Calculated properties

Task: estimate the r2SCANh result for Ti15TaS32 (R-3m).
Answer: D_calc 3.39 g cm⁻³ and energy relative to the most stable decomposition products 14 meV/atom

Task: estimate the optB86b-vdW result for HfZrSeS5 (Pm, monoclinic).
Answer: ΔHf -1.3 eV atom⁻¹

Q: What does r²SCAN give for interstitial O in SrPr4Sn15 (P4/mmm) (remark: sensitive to the k-mesh)?
A: The binding energy of a single interstitial O atom is 2.41 eV.

Task: estimate the G₀W₀@r2SCAN result for CaTeO4 (Pbcn, orthorhombic) (start: r²SCAN).
Answer: G0W0-corrected r2SCAN minimum direct band gap 5.43 eV and lowest direct bandgap relative to the fundamental bandgap (one-shot GW from r2SCAN) 0.00 eV

Task: estimate the GGA-PBEsol result for a WCo(11-21) slab (P63/mmc, hexagonal) (no spin).
Answer: surface energy γ 3.7 J m⁻²

Q: What does r2SCAN+rVV10 give for Na2GeO3 (Cmc21, orthorhombic)?
A: The computed Eg is 3.8 eV.

Task: estimate the r²SCAN result for GaAlSb2 (P-4m2, tetragonal).
Answer: modulus of elasticity in shear 33 GPa and Young modulus 83 GPa

Q: What does r2SCAN+rVV10 give for PbMgCdO4 (Imma, orthorhombic)?
A: The D_calc is 7.28 g cm⁻³, the energy relative to the most stable decomposition products is 14 meV/atom and the cohesive energy of the solid is 4.22 eV atom⁻¹.

Task: estimate the r²SCAN result for AlGe (P-1, triclinic).
Answer: mean energy for a set of vacant lattice sites 1.74 eV

Q: What does r2SCAN+rVV10 give for Zr5Sn3O (P63/mcm)?
A: The elongation ratio of the Wulff shape is 1, the flatness of the Wulff construction is 1.16, the Wulff area ratio A_{hkl}/A_total for the dominant form is 38 %, the weighted surface energy γ̄ (Wulff shape) is 1.74 J m⁻², the formation energy at a particle size of 5 nm is -0.932 eV atom⁻¹ and the Wulff shape sphericity Ψ is 0.97.

Task: estimate the r²SCAN result for K3Ta2O7 (I4/mmm, tetragonal).
Answer: computed Eg 0.0 eV

Task: estimate the r2SCAN+rVV10 result for CaNb3O6 (Immm, orthorhombic).
Answer: cell volume per atom 12 Å3/atom

Task: estimate the HSE result for LaCuOS (P4/nmm, tetragonal).
Answer: computed minimum vertical gap between the valence and conduction bands 2.89 eV and computed fundamental gap including spin–orbit effects 2.89 eV
As measured, LaCuOS (P4/nmm) has an optical gap of 3.1 eV (reflectivity) and a band gap of 3.14 eV (tetragonal layered LaCuOS-type, powder, optical absorption edge).

Task: estimate the HSE06 (on a learned potential's structures, which DFT didn't relax again where its forces were small, with any size correction from that potential's own relaxations, and in HSE06's lattice) result for SrAlSiN3 (P21).
Answer: copper interstitial migration energy along the most favorable pathway (HSE06) 1.47 eV

Task: estimate the r²SCAN result for Sc5Cu2Sb (I4/mcm).
Answer: modulus of elasticity in shear 29 GPa and Young modulus 78 GPa

Q: What does r²SCAN give for CaB6O10 (P21/c)?
A: The elongation ratio of the Wulff shape is 1.031, the flatness of the Wulff construction is 1.25, the Wulff area ratio A_{hkl}/A_total for the dominant form is 55 %, the weighted surface energy γ̄ (Wulff shape) is 0.66 J m⁻², the formation energy at a particle size of 5 nm is -2.671 eV atom⁻¹ and the Wulff shape sphericity Ψ is 0.83.

Q: What does r²SCAN give for Al2Se3 (Cc)?
A: The cell volume per atom is 25 Å3/atom.
In the lab, it shows a volume of 24.63 Å³/atom (diffraction).

Q: What does r²SCAN give for Zr2MnIr3 (R-3m, rhombohedral)?
A: The cell volume per atom is 16 Å3/atom.

Task: estimate the r2SCAN+D4 result for Y4As3 (R-3m, rhombohedral).
Answer: ΔHf -1.5 eV atom⁻¹

Task: estimate the r2SCAN+rVV10 result for GeSiTe3 (P-1, triclinic).
Answer: D_calc 4.65 g cm⁻³, energy relative to the most stable decomposition products 5 meV/atom and cohesive energy of the solid 3.35 eV atom⁻¹

Task: estimate the r2SCAN+rVV10 result for IrCd7In16Ge8As32 (Fmm2, orthorhombic).
Answer: modulus of elasticity in shear 29 GPa and Young modulus 74 GPa

Q: What does r2SCAN+rVV10 give for hydrogen in an interstitial position (H_i) in PrSn3 (Pm-3m, cubic) (remark: 4f moments left out)?
A: The binding energy of a single interstitial H atom is -0.61 eV, the volume change on inserting one H atom is 4.8 Å³ and the ΔM_tot of the cell on adding one H atom is 0.00 μ_B.

Q: What does r2SCAN+rVV10 give for a Sc2NiSi(012) slab (P21/m, monoclinic) (no spin)?
A: The E_vac − EF is 3.5 eV.

Task: estimate the r²SCAN result for KU2O6 (Fm-3m, cubic).
Answer: compression modulus 131 GPa

Task: estimate the DD-RSH-CAM result for PrIO5 (C2/c, monoclinic) (remark: 4f levels left out).
Answer: computed energy by which the lowest direct gap exceeds the band gap with the DD-RSH-CAM functional 0.21 eV

Q: What does r2SCAN, against HSE06's band edges give for a ruthenium-on-tungsten substitution (Ru_W) in delta-WO3?
A: The donor ionization energy is 1.71 eV, the acceptor ionization energy is 1.65 eV and the distance of the deepest charge transition level from the closer band edge is 1.32 eV.

Task: estimate the HSE06+D3 result for DyAsTe (Pnma, orthorhombic).
Answer: cell volume per atom 23 Å3/atom
In experiments on DyAsTe (Pnma), the volume is 24.71 Å³/atom (153 K, diffraction).

Task: estimate the G₀W₀@r2SCAN result for chalcopyrite AgAlTe2.
Answer: computed Eg,dir − Eg (G0W0, no excitonic effects) 0.00 eV

Task: estimate the an optimally tuned hybrid (PBE-based, with a spin-orbit correction) result for ThTa2O7 (C2/m, monoclinic).
Answer: excess of the minimum direct energy gap over Eg as predicted by the optimally tuned hybrid 0.00 eV

Task: estimate the r²SCAN result for GdGa3 (P63/mmc, hexagonal).
Answer: elongation ratio of the Wulff shape 1.08, flatness of the Wulff construction 1, Wulff area ratio A_{hkl}/A_total for the dominant form 37 %, weighted surface energy γ̄ (Wulff shape) 1.081 J m⁻², formation energy at a particle size of 5 nm -0.410 eV atom⁻¹ and Wulff shape sphericity Ψ 0.96

Q: What does HSE give for CuCd2GaTe4 (I-42m, tetragonal)?
A: The computed Eg is 1.3 eV.

Q: What does r²SCAN give for a native carbon interstitial (C_i) in monoclinic Nb6C5?
A: The binding energy of a single interstitial C atom is -0.20 eV, the volume change on inserting one C atom is 0.5 Å³ and the ΔM_tot of the cell on adding one C atom is 0.00 μ_B.